As1 P3 (R3) by PET-OMat-S (machine-learned potential) -> volume per atom 20.6 Å³/atom
Cd2Zn3TeSSe3 (Pm) by DFT-r2SCAN -> volume per atom 25.5 Å³/atom
Cu1 F3 Fr1 (I4/mcm) by DFT-PBEsol -> volume per atom 17.2 Å³/atom
Co1 Ta8 (I4/mmm) by DFT-PBEsol -> volume per atom 16.8 Å³/atom
Al2 Nb3 W3 (R32) by DFT-r2SCAN -> volume per atom 16.3 Å³/atom
Cu1 Ni2 Zr1 (I4/mmm) by MACE-MPA-0 (machine-learned potential) -> volume per atom 13.8 Å³/atom
Pd1 Sb1 Zr1 (Pnma) by PET-OMAD-S (machine-learned potential) -> volume per atom 19.2 Å³/atom [measured: volume 19.17 Å³/atom (diffraction)]
Ga2 In3 P5 (I-4m2) by SevenNet-0 (machine-learned potential) -> volume per atom 24.0 Å³/atom